DFT (r2SCAN) run on D019 Mn3Ge, -1.2% biaxial strain parallel to (11-20) finished: density of states within about 0.2 eV of the Fermi energy = 0.678 states/eV per atom, DOS spin polarization near EF = -17.69 %, maximum atom-resolved spin moment = 3.490 Bohr magnetons, strain energy = 1.995 meV per atom, mean in-plane normal stress in the tension-positive convention = -1.787 GPa [expt.: unstrained Mn3Ge (hexagonal, breathing kagome, P63/mmc): ordered moment = 2.2 μB (for Mn, 10 K, polarized neutron diffraction)]
HSEsol run on cubic NiZnAs (F-43m, No. 216) finished: V/N = 14 Å^3/atom
RPA@r2SCAN run on MgCu3B (Pm-3m) finished: formation energy from the elements = 0.1 eV atom⁻¹
BEEF-vdW run on monoclinic TlZrS2Cl (P2_1/m, No. 11) finished: V/N = 28 Å^3/atom
PET-OMat-S (machine-learned potential) run on Cd2MgBeS2Se2 (Pm) finished: compression modulus = 53 GPa
r2SCAN+D4 run on orthorhombic Sr2Bi2O7 (Imma, No. 74), +0.5% biaxial strain parallel to (010) finished: V/N = 15 Å^3/atom
HISS run on rhombohedral In5N2PAs2 (R3m, No. 160), +2.4% biaxial strain parallel to (0001) finished: density of states within about 0.2 eV of the Fermi energy = 0.044 states/eV per atom, strain energy = 11.80 meV per atom, mean in-plane normal stress in the tension-positive convention = 3.518 GPa
DFT (r2SCAN) run on cubic LiInC (F-43m, No. 216) finished: CBM effective mass = 0.04 m0
DFT (LDA) run on cubic NiPtGe (F-43m, No. 216), at the lattice parameters of PdPtGe finished: total magnetic moment per atom = 0.0 μB/atom
hybrid DFT (HSE06) run on Li2SnO3 (Cmmm), +2.4% uniaxial strain along [100] finished: V/N = 10 Å^3/atom
DFT (r2SCAN) run on monoclinic ordered InP0.4As0.4Sb0.2 (Cm, No. 8), uniaxially strained by -0.8% along [100] finished: a-axis lattice constant = 14.23 Å, b-axis length = 4.330 Å, unit-cell parameter c = 10.58 Å, mass density = 5.301 g/cm3, average nearest-neighbor distance ⟨dNN⟩ = 2.599 Å, distance from phosphorus to the closest atom in its first coordination shell = 2.551 Å
DFT (PBEsol) run on Sn4AsSbBr2 (P2/m) finished: minimum optical phonon frequency ω_min at the Γ point (imaginary modes negative) = 32.63 1/cm
DFT (LDA) run on cubic CaMg3Te4 (Pm-3m, No. 221) (remark: doubtful: it includes the strain energy of another functional's geometry) finished: E_mix (ref. CaTe and MgTe, both Fm-3m) = 30.96 meV per atom
DFT (PBEsol) run on trigonal ScY2LuO6 (P3m1, No. 156) finished: εs = 21
SevenNet-0 (machine-learned potential) run on monoclinic ordered Ga0.25Al0.25In0.5Sb (Cm, No. 8) finished: minimum optical phonon frequency ω_min at the Γ point (imaginary modes negative) = 40.07 1/cm
DFT (r2SCAN) run on tetragonal Sc4Co (I4/m, No. 87), +1% (100) biaxial strain, out-of-plane dimension fixed (remark: without LO-TO splitting) finished: top zone-centre optical mode = 231 1/cm
DFT (LDA) run on tetragonal Pd2AuAl (P4/mmm, No. 123) finished: density of states within about 0.2 eV of the Fermi energy = 0.294 states/eV per atom, mean Fermi speed = 8.149 10⁵ m/s, Voigt–Reuss–Hill shear modulus = 55.80 GPa, Hill Young's modulus EH = 152.9 GPa, elastic stiffness coefficient c11 = 252.4 GPa, elastic stiffness coefficient c12 = 155.4 GPa
PBEsol+U run on spinel zinc gallate (Fd-3m, No. 227), uniaxial [111] strain of -1.5%, laterally clamped finished: calculated minimum direct band gap = 2.982 eV
hybrid DFT (HSE06) run on orthorhombic CdInNO (Pmc2_1, No. 26) finished: formation energy from the elements = -0.4 eV atom⁻¹
DFT (r2SCAN) run on rhombohedral ordered Lu2Si0.5Ge1.5O7 (R-3m, No. 166) finished: calculated band gap = 4.4 eV
hybrid DFT (HSE06) run on NbSi2 (Cmcm), +1.2% biaxial strain in the (001) plane finished: minimum optical phonon frequency ω_min at the Γ point (imaginary modes negative) = 100.8 1/cm
MACE-MPA-0 (machine-learned potential) run on ZnAl (R-3m) (remark: without LO-TO splitting) finished: top zone-centre optical mode = 235 1/cm
MACE-MPA-0 (machine-learned potential) run on tetragonal Ti2WNbRu4 (P4/mmm, No. 123) finished: minimum optical phonon frequency ω_min at the Γ point (imaginary modes negative) = 76.41 1/cm
DFT (PBEsol) run on FeCoB2 (Imm2) finished: V/N = 8 Å^3/atom